DFT results

Compound  Space group  Case  Theory  Result  observed
AgLiCdSiSe₃S  P1  -  r2SCAN  strong optical absorption onset E_onset at 10 μm⁻¹ 2.992 eV; 589 nm reflectivity 21.41 %; refractive index at a wavelength of 589 nm 2.720; absorption index k at 589 nm 0.086; refractive index at a wavelength of 193 nm 2.271; absorption index k at 193 nm 1.394  -
BiMoN3  C2/c  -  r2SCAN  strong optical absorption onset E_onset at 10 μm⁻¹ 1.873 eV; 589 nm reflectivity 35.78 %; refractive index at a wavelength of 589 nm 3.817; absorption index k at 589 nm 0.755; refractive index at a wavelength of 193 nm 2.092; absorption index k at 193 nm 1.929  -
ordered Sn₀.₅Ge₀.₅SeTe  P1  -  revTPSS  strong optical absorption onset E_onset at 10 μm⁻¹ 1.416 eV; 589 nm reflectivity 35.87 %; refractive index at a wavelength of 589 nm 3.230; absorption index k at 589 nm 1.502; refractive index at a wavelength of 193 nm 1.385; absorption index k at 193 nm 1.940  -
Ga₂B₂As₃Sb  P1  -  HSE06  strong optical absorption onset E_onset at 10 μm⁻¹ 2.695 eV; 589 nm reflectivity 33.53 %; refractive index at a wavelength of 589 nm 3.743; absorption index k at 589 nm 0.175; refractive index at a wavelength of 193 nm 1.846; absorption index k at 193 nm 3.161  -
MgSn₂O₃ (magnesium tin oxide)  C2/m  -  r2SCANh  strong optical absorption onset E_onset at 10 μm⁻¹ 3.099 eV; 589 nm reflectivity 16.87 %; refractive index at a wavelength of 589 nm 2.394; absorption index k at 589 nm 0.000; refractive index at a wavelength of 193 nm 1.625; absorption index k at 193 nm 1.307  -
LiGaS₂ (lithium gallium sulfide)  I4̄2d  -  HSE06  strong optical absorption onset E_onset at 10 μm⁻¹ 4.889 eV; 589 nm reflectivity 13.87 %; refractive index at a wavelength of 589 nm 2.187; absorption index k at 589 nm 0.000; refractive index at a wavelength of 193 nm 2.832; absorption index k at 193 nm 1.057  -
Li10CuAgO8  C2/m  -  evGW@r2SCAN  strong optical absorption onset E_onset at 10 μm⁻¹ 5.094 eV; 589 nm reflectivity 8.739 %; refractive index at a wavelength of 589 nm 1.839; absorption index k at 589 nm 0.000; refractive index at a wavelength of 193 nm 1.746; absorption index k at 193 nm 0.893  -
Ca6SnSiNF  F-43m  -  PBEsol  strong optical absorption onset E_onset at 10 μm⁻¹ 0.938 eV; 589 nm reflectivity 40.51 %; refractive index at a wavelength of 589 nm 3.551; absorption index k at 589 nm 1.779; refractive index at a wavelength of 193 nm 0.738; absorption index k at 193 nm 1.463  -
ZnAs₂ (zinc arsenide)  Pna2₁  -  mBJ  strong optical absorption onset E_onset at 10 μm⁻¹ 2.144 eV; 589 nm reflectivity 35.92 %; refractive index at a wavelength of 589 nm 3.947; absorption index k at 589 nm 0.408; refractive index at a wavelength of 193 nm 1.717; absorption index k at 193 nm 2.509  -
Sr2HfZrO6  P4/m  -  TASK  strong optical absorption onset E_onset at 10 μm⁻¹ 5.693 eV; 589 nm reflectivity 9.959 %; refractive index at a wavelength of 589 nm 1.922; absorption index k at 589 nm 0.000; refractive index at a wavelength of 193 nm 2.417; absorption index k at 193 nm 0.453  -
Bi₂SnO₅ (bismuth tin oxide)  Cmc2₁  -  r2SCAN  strong optical absorption onset E_onset at 10 μm⁻¹ 3.453 eV; 589 nm reflectivity 17.18 %; refractive index at a wavelength of 589 nm 2.416; absorption index k at 589 nm 0.000; refractive index at a wavelength of 193 nm 2.356; absorption index k at 193 nm 1.047  -
Cd4S3Se  Cm  -  PBEsol  strong optical absorption onset E_onset at 10 μm⁻¹ 2.521 eV; 589 nm reflectivity 22.47 %; refractive index at a wavelength of 589 nm 2.759; absorption index k at 589 nm 0.324; refractive index at a wavelength of 193 nm 2.014; absorption index k at 193 nm 1.622  CdSe0.25S0.75 (alloy, P63mc): refractive index = 2.32 (film, transmission)
AgH₄WNS₄  I4̄  -  TASK  strong optical absorption onset E_onset at 10 μm⁻¹ 2.452 eV; 589 nm reflectivity 21.84 %; refractive index at a wavelength of 589 nm 2.755; absorption index k at 589 nm 0.000; refractive index at a wavelength of 193 nm 1.999; absorption index k at 193 nm 1.235  -
ordered Cu₂HfSe₂.₅S₀.₅  Pm  -  r2SCAN  strong optical absorption onset E_onset at 10 μm⁻¹ 1.909 eV; 589 nm reflectivity 38.07 %; refractive index at a wavelength of 589 nm 3.986; absorption index k at 589 nm 0.940; refractive index at a wavelength of 193 nm 2.137; absorption index k at 193 nm 1.663  -
ordered Cd₀.₂Mg₀.₄Zn₀.₄O  C2  -  PBEsol  strong optical absorption onset E_onset at 10 μm⁻¹ 2.760 eV; 589 nm reflectivity 13.49 %; refractive index at a wavelength of 589 nm 2.101; absorption index k at 589 nm 0.313; refractive index at a wavelength of 193 nm 2.044; absorption index k at 193 nm 0.607  -
ordered Mg₀.₄Cd₀.₆S₀.₂Se₀.₈  Cm  -  PBEsol  strong optical absorption onset E_onset at 10 μm⁻¹ 2.690 eV; 589 nm reflectivity 21.82 %; refractive index at a wavelength of 589 nm 2.718; absorption index k at 589 nm 0.286; refractive index at a wavelength of 193 nm 2.036; absorption index k at 193 nm 1.594  -
MgPtO₃ (magnesium platinum oxide)  R3c  Zn_Mg, 1 of 8 replaced  r2SCAN  strong optical absorption onset E_onset at 10 μm⁻¹ 2.151 eV; 589 nm reflectivity 33.64 %; refractive index at a wavelength of 589 nm 3.712; refractive index at a wavelength of 193 nm 1.227; absorption index k at 193 nm 1.245  -
KAu₂PSe₄  I222  -  r2SCAN  strong optical absorption onset E_onset at 10 μm⁻¹ 2.547 eV; 589 nm reflectivity 24.92 %; refractive index at a wavelength of 589 nm 2.984; absorption index k at 589 nm 0.159; refractive index at a wavelength of 193 nm 2.059; absorption index k at 193 nm 1.327  -
SiSTe  P21/c  -  HSE06+D3(BJ)  strong optical absorption onset E_onset at 10 μm⁻¹ 3.163 eV; 589 nm reflectivity 20.15 %; refractive index at a wavelength of 589 nm 2.629; absorption index k at 589 nm 0.000; refractive index at a wavelength of 193 nm 2.392; absorption index k at 193 nm 1.729  -
Ba2Sr2SnS5  Cm  -  PBEsol  strong optical absorption onset E_onset at 10 μm⁻¹ 1.631 eV; refractive index at a wavelength of 589 nm 2.433; refractive index at a wavelength of 193 nm 1.947; absorption index k at 193 nm 1.568  -
Ag₂SiSTe₂  Cmc2₁  -  MS-B86bl  strong optical absorption onset E_onset at 10 μm⁻¹ 1.562 eV; 589 nm reflectivity 29.43 %; refractive index at a wavelength of 589 nm 3.114; absorption index k at 589 nm 0.851; refractive index at a wavelength of 193 nm 1.835; absorption index k at 193 nm 1.856  -
Mg₂AgGaS₄ (magnesium silver gallium sulfide)  I4̄2m  -  LDA  strong optical absorption onset E_onset at 10 μm⁻¹ 3.029 eV; 589 nm reflectivity 21.95 %; refractive index at a wavelength of 589 nm 2.762; absorption index k at 589 nm 0.057; refractive index at a wavelength of 193 nm 2.590; absorption index k at 193 nm 1.741  -
Si₂AsNO  P2₁  -  r2SCAN  strong optical absorption onset E_onset at 10 μm⁻¹ 3.380 eV; 589 nm reflectivity 19.40 %; refractive index at a wavelength of 589 nm 2.574; absorption index k at 589 nm 0.000; refractive index at a wavelength of 193 nm 2.145; absorption index k at 193 nm 1.607  -
ordered ZnAl₀.₅In₀.₅NO  Pc  -  mBEEF  strong optical absorption onset E_onset at 10 μm⁻¹ 3.205 eV; 589 nm reflectivity 14.81 %; refractive index at a wavelength of 589 nm 2.229; absorption index k at 589 nm 0.201; refractive index at a wavelength of 193 nm 2.091; absorption index k at 193 nm 0.827  -